{"compound": "Ir₃Sn₇", "space_group": "Im3̄m, #229", "method": "LDA", "atomic volume [Å³/atom]": 20.2, "expt.": "volume 20.45 Å³/atom (diffraction)"}
{"compound": "NaLiBe3O4", "space_group": "P-1", "method": "r2SCAN", "electronic contribution to the dielectric constant from r2SCAN": 2.76}
{"compound": "BaPdSe", "space_group": "P2₁3, #198", "method": "r2SCAN", "formation energy [eV atom⁻¹]": -1.30}
{"compound": "Ge₄Se₃S", "space_group": "Pm, #6", "method": "r²SCAN+rVV10", "net spin moment [μ_B/atom]": 0.00}
{"compound": "Ca₂AgCd₃As₄", "space_group": "P3̄m1, #164", "system": "neutral Ca vacancy defect", "method": "r2SCAN", "vacancy-induced Δμ_tot [Bohr magnetons]": 0.00}
{"compound": "Ca7BeMn8Te8O48", "space_group": "P3", "method": "HSE06", "calculated Eg [eV]": 3.62}
{"compound": "RbZr2N3", "space_group": "I4/mmm", "method": "HSE06", "calculated min. direct gap [eV]": 2.08, "density [g/cm³]": 5.40}
{"compound": "NaLi₂As", "space_group": "Fm3̄m, #225", "method": "r²SCAN+rVV10", "atomic volume [Å³/atom]": 16.1}
{"compound": "(0001)-oriented Al₂GeSe₄ surface", "space_group": "R3̄m, #166", "method": "r²SCAN+rVV10", "ionization potential (IP) [eV]": 4.64}
{"compound": "LaTiTaO₆", "space_group": "P312, #149", "system": "interstitial H atom", "method": "the study of a defect in HSE06 (with r²SCAN's lattice and size correction)", "depth of the hydrogen interstitial donor level below the conduction band edge, from HSE06 [eV]": 1.08, "defect acceptor ionization energy EA − EV calculated with HSE06 [eV]": 4.92, "min(ET − EV, EC − ET) for the deepest defect level in HSE06 [eV]": 1.08, "formation energy of interstitial H⁺ at the valence band maximum (HSE06, relative to H₂ gas) [eV]": -2.80}
{"compound": "K2FeAlO4", "space_group": "Pca21", "method": "r²SCAN+U", "density [g/cm³]": 3.12, "decomposition energy (negative if stable) [meV atom⁻¹]": 31}
{"compound": "Heusler Cu2ZrAl", "space_group": "Fm-3m", "method": "r2SCAN", "net spin moment [μ_B/atom]": 0.00}
{"compound": "Zr3SiB5", "space_group": "P-3m1", "method": "r2SCAN", "density [g/cm³]": 5.68, "decomposition energy (negative if stable) [meV atom⁻¹]": 111, "energy of cohesion [eV atom⁻¹]": 6.74, "N(EF) [per eV per atom]": 0.15}
{"compound": "BiSc(BO₃)₂", "space_group": "R3̄, #148", "system": "Be-for-B substitution", "method": "r²SCAN, against HSE06's band edges", "donor transition level below the conduction band minimum [eV]": 4.70, "beryllium acceptor binding energy relative to the top of the valence band [eV]": 0.44, "depth of the defect's deepest level from the nearer band edge [eV]": 0.44}
{"compound": "TaPt2S4", "space_group": "C2/m", "method": "r²SCAN+rVV10", "remark": "the magnetic order is undecided", "net spin moment [μ_B/atom]": 0.14}
{"compound": "MnBe₂P₂", "space_group": "P4₂/nmc, #137", "system": "interstitial H atom", "method": "r2SCAN", "binding energy of an extra hydrogen atom to the host lattice [eV]": -1.02, "volume change on inserting one H atom [Å³]": 0.0, "change in the cell's net magnetic moment due to a single hydrogen interstitial [Bohr magnetons]": 1}
{"compound": "(001)-oriented Ba₂NiGe₂ surface", "space_group": "P2₁/m, #11", "method": "r2SCAN", "E_surf [J m-2]": 0.34}
{"compound": "CsCuTiTe3", "space_group": "Cmcm", "method": "r²SCAN+rVV10", "formation energy [eV atom⁻¹]": -0.82}
{"compound": "Sc8RuPd5CuHg", "space_group": "P4/nmm", "method": "r2SCAN", "largest local moment [Bohr magnetons]": 0.41, "magnetic polarization J [T]": 0.03, "Fermi-level spin polarization magnitude [%]": 4, "ferromagnetic stabilization energy relative to the lowest competing magnetic order [meV per magnetic atom]": 8.4}
{"compound": "Sc₃Sb₂N₂", "space_group": "R3̄m, #166", "method": "r2SCAN", "formation energy [eV atom⁻¹]": -1.43}
{"compound": "(100)-oriented Mg₃Co₂ surface", "space_group": "P4₁32, #213", "method": "r2SCAN", "E_surf [J m-2]": 1.18}
{"compound": "CsSn₁₅Te₁₅F", "space_group": "P1, #1", "method": "r²SCAN+rVV10", "density [g/cm³]": 6.14, "energy of cohesion [eV atom⁻¹]": 3.27}
{"compound": "Ta₇Te₄Se₉", "space_group": "P1, #1", "method": "r²SCAN+rVV10", "remark": "the magnetic order is undecided", "net spin moment [μ_B/atom]": 0.00}
{"compound": "BeZnSi₂As₄", "space_group": "I4̄, #82", "method": "r2SCAN", "net spin moment [μ_B/atom]": 0.00}